## orthorhombic Ba2ScTaO6 (barium scandium tantalum oxide) [Pmm2, No. 25], uniaxial strain ε = -1.5% along [100]
DFT-PBE results
calculated band-gap energy: 1.47 eV
lab value: unstrained Ba2ScTaO6 (Fm-3m): band gap 4.66 eV (powder, diffuse reflectance)

## Cs2Te3 [Cmc21]
DFT-r2SCAN results
calculated band-gap energy: 0.80 eV

## cubic intermetallic RuTi [Pm-3m, No. 221], using the RuAl cell parameters
DFT (LDA) results
calculated band-gap energy: 0.00 eV
lab value: unstrained RuTi (B2, Pm-3m): band gap 0 eV (a metal, no gap)

## Ru2GeSi [P21], -1% biaxial strain in the (001) plane
DFT-HSE06 results
remark: doubtful: the step to a band edge, which was taken from another method's bands, may not hold here
calculated band-gap energy: 0.56 eV
lab value: unstrained RuSi0.5Ge0.5 (alloy, P213): band gap 0.2 eV (electrical transport)

## BaPbZrNbO6 [F-43m]
DFT-PBEsol results
calculated band-gap energy: 0.00 eV

## tetragonal Sr2HfZrO6 (strontium hafnium zirconium oxide) [P4/mmm, No. 123], under an applied pressure of 6 GPa
PBE0@PBE results
calculated band-gap energy: 6.14 eV

## orthorhombic SrHgPI [Pmm2, No. 25], using the SrHgPBr cell parameters
r2SCAN+D3(BJ)-ATM results
calculated band-gap energy: 0.72 eV

## trigonal Cu2AlGaO4 (copper aluminum gallium oxide) [P-3m1, No. 164]
GLLB-SC results
calculated band-gap energy: 2.44 eV
lab value: CuAl0.5Ga0.5O2 (alloy, R-3m): band gap 2.84 eV (optical absorption)

## zinc-blende BP [F-43m, No. 216]
GW (G₀W₀@PBE) results
calculated band-gap energy: 1.92 eV
lab value: band gap 2.0 eV (300 K)

## MgPbO2 (magnesium lead oxide), two-dimensional structure, biaxial in-plane strain ε = +1%
GLLB-SC results
calculated band-gap energy: 4.13 eV

## cubic intermetallic YSn3 [Fm-3m, No. 225], using the YCd3 cell parameters
rev-vdW-DF2 results
calculated band-gap energy: 0.00 eV

## GaAl3Se4 [I-42m]
DFT-r2SCAN results
calculated band-gap energy: 0.00 eV

## trigonal ScLuO3 (scandium lutetium oxide) [P3m1, No. 156], +0.8% biaxial strain parallel to (0001)
DFT-HSE06 results
calculated band-gap energy: 5.42 eV

## TiReS3Se [P3m1], at 1.5 GPa
PBE+D3(BJ) results
calculated band-gap energy: 0.00 eV

## orthorhombic W3C (tungsten carbide) [Pnma, No. 62], -2.4% biaxial strain parallel to (010)
DFT-PBEsol results
calculated band-gap energy: 0.00 eV

## rhombohedral ordered CdSe0.5Te0.5 [R3m, No. 160]
WC results
remark: doubtful: the gap is so narrow that the bands may be crossed or inverted
calculated band-gap energy: 0.04 eV

## orthorhombic ordered Ge0.5Si0.5O2 [Cmmm, No. 65]
revPBE results
calculated band-gap energy: 3.21 eV

## B2 FeAl, -2% biaxial strain parallel to (001)
DFT-PBEsol results
calculated band-gap energy: 0.00 eV
lab value: unstrained FeAl (Pm-3m): band gap 0 eV (metallic, no gap)

## InGa2Al3As6 [Cm]
DFT-PBEsol results
calculated band-gap energy: 0.81 eV

## Pd2TeSe3 [P21]
DFT-PBE results
calculated band-gap energy: 0.00 eV

## orthorhombic ordered MoS0.5Se1.5 [Imm2, No. 44]
GFN1-xTB (tight binding) results
remark: doubtful: it relaxed to a cell whose proportions differ from the given one's by over 8%
calculated band-gap energy: 0.86 eV

## hexagonal CaHgOS [P63mc, No. 186], -1.6% biaxial strain parallel to (0001)
HSE06@PBE results
calculated band-gap energy: 1.72 eV

## orthorhombic Pb2ZrTiO6 (lead zirconium titanium oxide) [Pmm2, No. 25], under an applied pressure of 10 GPa
HSEsol results
remark: doubtful: the result may have an error that comes from the set-up or the analysis
calculated band-gap energy: 3.38 eV

## hexagonal intermetallic GaZn [P-6m2, No. 187], using the CdZn cell parameters
r2SCAN+D3(BJ) results
calculated band-gap energy: 0.00 eV

## tetragonal PbZnSnSe4 (lead zinc tin selenide) [I-4, No. 82], uniaxial strain ε = -1% along [001]
HSE06@PBE results
calculated band-gap energy: 1.13 eV

## Nb4N3 [I4/mmm], on the lattice of Mo4N3
DFT (LDA) results
calculated band-gap energy: 0.00 eV
lab value: unstrained Nb4N3 (tetragonal, I4/mmm): band gap 0 eV (a metal, no gap)

## WMoGeSi3 [Amm2]
DFT-PBE results
calculated band-gap energy: 0.00 eV

## trigonal ordered HgS0.5Se0.5 [P3m1, No. 156], (0001) biaxial strain, ε∥ = +3%, ε⊥ = 0
mBJ results
calculated band-gap energy: 0.28 eV

## orthorhombic In2Ga2PSb3 [Amm2, No. 38]
DFT-PBE results
calculated band-gap energy: 0.00 eV

## WMoTe4 [P-6m2], +1.5% biaxial strain in the (0001) plane
PBE0@PBE results
calculated band-gap energy: 1.70 eV

## double perovskite Sr2AlTaO6 [Fm-3m, No. 225]
DFT-PBEsol results
calculated band-gap energy: 3.59 eV

## γ-P3N5, -3.6% biaxial strain parallel to (001)
DFT (LDA) results
calculated band-gap energy: 2.41 eV
lab value: P3N5 (amorphous): optical gap 5.1 eV (film, approximate value)